In the lab, RuAl2 (Fddd) shows a band gap of 0.3 eV (polycrystal, 95% dense, Arrhenius fit of resistivity above 500 K). At the HSE03 level, RuAl2 in Fddd shows a computed VBM–CBM gap of 0.44 eV. According to hybrid DFT (HSE06), the point defect Cr_Fe (13-fold site) in Fe5Al8 in #217 (1 in every 10 substituted) has a density of states within about 0.4 eV of the Fermi energy of 0.274 states/eV per atom, a spin polarization ratio near the Fermi energy of -0.53 % and a largest on-site spin moment of 3.433 μ_B. According to PET-OMat-S (machine-learned potential), the neutral point defect Va_Mg in K2Mg2Si2O7 in #162 (relative to the pure elements, supercell of 39 atoms) has a defect formation energy of 8.68 eV. At the BEEF-vdW level, NbNi in #123 shows a density of states within about 0.2 eV of the Fermi energy of 0.965 states/eV per atom and an average Fermi velocity of 4.305 10⁵ m/s. According to DFT (PBEsol), the (0001) surface of MoPt3Ni3 in P63/m (6.4 Å film) has a γ_surf of 2.07 J/m^2. At the hybrid DFT (HSE06) level, the point defect Ti_Hf (site 3 of 4) in Hf7C2N5 in #139 (with 7.14% titanium) (remark: doubtful) shows a density of states within about 0.4 eV of the Fermi energy of 0.209 states/eV per atom. According to HSE12, the (010) surface plane of MgCdS2 in #33 (8.1 Å slab) has a computed Eg (direct) of 3.966 eV. At the PET-OMat-S (machine-learned potential) level, Au substituting for Zn in Cu2ZnSnSe3Te in Cm (1 in 4) shows a substitution energy E_sub of 1.21 eV. At the DFT (PBEsol) level, the neutral point defect Nb_Pt (site 2 of 4) in Zr2NbPt9 in #123 (periodic cell with 24 atoms) shows a density of states within about 0.4 eV of the Fermi energy of 0.579 states/eV per atom. According to hybrid DFT (HSE06), BaRuTeO6 in #149 has an atomic volume of 15.3 Å3/atom. According to hybrid DFT (HSE06), the (100) surface plane of SrYSe2F in #129 (8.1 Å slab) has an electron affinity of 3.55 eV. At the hybrid DFT (HSE06) level, the point defect Ge_Al in CoAl2 in #123 (1 in every 16 substituted) shows a density of states within about 0.4 eV of the Fermi energy of 0.324 states/eV per atom. According to DFT (r2SCAN), Ti3Sn in #223 has a density of states within about 0.4 eV of the Fermi energy of 1.434 states/eV per atom. According to PBEsol+DMFT, the point defect Al_Ni in L10 NiPt in #123 (1 in every 16 substituted) has a largest long-lived d-shell local moment in the paramagnetic state of 0.423 μ_B and a largest instantaneous d-shell magnetic moment of 1.070 μ_B. At the DFT (r2SCAN) level, Zr2TaNb2Fe in #12 shows an atomic volume of 18.6 Å3/atom. According to r2SCAN+D4, the (11-20) surface plane of Cd4ZnS4Se in #160 (8.2 Å slab) has an electron affinity of 4.08 eV.